First-principles data

Compound; Symmetry; System; Functional; Remark; Theoretical VBM–CBM gap [eV]; observed
MgSrO₄; C2, no. 5; +0.5% biaxial strain in the (100) plane; RS-DDH; -; 6.12; -
WVTa₂N₄; P3m1, no. 156; -3.6% biaxial strain in the (0001) plane, other dimensions held; PBEsol+DMFT; -; 0.00; -
Zn₂TlI₅; C2, no. 5; -; HSE; -; 4.06; -
α-cristobalite GeO₂; -; -2.4% uniaxial strain along [110]; B3PW91; -; 5.57; unstrained GeO2 (amorphous): optical gap 5.6 eV (absorption edge, fused glass)
PbZnCdO₄; P2/m, no. 10; -; BLYP+D3; doubtful: the gap is so narrow that the bands may be crossed or inverted; 0.07; -
BiGa₂SbO₈; Immm, no. 71; -; GGA-PBEsol; -; 0.00; -
ZrSrN₂; I4̄2d, no. 122; at 6 GPa; LAK; -; 2.94; -
MnB₄; Pnnm, no. 58; +2.25% uniaxial strain along [100]; PBEsol+DMFT; -; 0.00; -
ordered Hf₀.₅Ti₀.₅O₂; Cmmm, no. 65; -; HSE; -; 3.77; Hf0.5Ti0.5O2 (orthorhombic, Pbcn): optical gap 3.42 eV (film, annealed, indirect allowed transition, XPS Hf:Ti 0.38:0.62, optical absorption)
Ga₂AgPSe₂; I4̄m2, no. 119; -; sX-LDA; -; 1.09; -
SrSnO3; Imma; +2% biaxial strain in the (100) plane; RS-DDH; -; 3.57; unstrained SrSnO3 (Pnma): band gap 4.16 eV
Au₄Sr₃BaSi₄; C2/m, no. 12; -; WC; -; 0.00; -
MgBa₂F₆; I4/mmm, no. 139; +2.25% shear strain between [001] and [100]; HSE; -; 9.08; -
C₈H₂₆Al₂N₄; P1̄, no. 2; at 4.5 GPa; DSH; -; 6.93; -
rock-salt InSb; -; -; HSE; -; 0.00; InSb (F-43m): band gap 0.16 eV
Zn₃Mg₂S₃Te₂; R3m, no. 160; -; B3LYP; -; 1.86; -
Sr4CuAuBi2; P4/mmm; -; LDA (VWN); doubtful: the gap is so narrow that the bands may be crossed or inverted; 0.05; -
AlV₅; C2/m, no. 12; on the lattice of Cr5Al; BEEF-vdW; -; 0.00; -
TiOCl; -; 2D sheet; BLYP; -; 0.00; -
NbTaCs₆Se₈; P4̄3m, no. 215; -; HSE; -; 2.94; -
CO₂ phase I; -; at 8 GPa; HSE06+D3; -; 9.21; -
Cu₂Ni; P3̄m1, no. 164; -; HSE; -; 0.00; -
SiS₂; P4₂/nmc, no. 137; -; HSE06+D3(BJ); -; 2.54; -
V₃Mg₂O₈; C2/m, no. 12; -; HSE; -; 1.97; -
Pd₃Au; Cmmm, no. 65; -; GGA-PBEsol; -; 0.00; -
CoScBaO₆; P312, no. 149; -; BLYP; -; 0.00; -
Al₅GaP₄As₂; Cm, no. 8; +2% biaxial strain in the (001) plane; GW (G0W0@PBE); -; 2.16; -
Au₂SrBaS₂F₂; P4mm, no. 99; -; RS-DDH; -; 1.36; -
RhCo₂Fe; Pnma, no. 62; -; HSE; doubtful: it relaxed to a cell whose proportions differ from the given one's by over 8%; 0.00; -
Nb₂Ru₂C₃; C2/m, no. 12; +2% biaxial strain in the (010) plane; r²SCAN; -; 0.00; -
LiSbS2; Pnma; at 3 GPa; GGA-PBEsol; -; 1.43; -
TiCl₂; Fmm2, no. 42; +1% biaxial strain in the (010) plane; PBEsol+DMFT; -; 0.58; -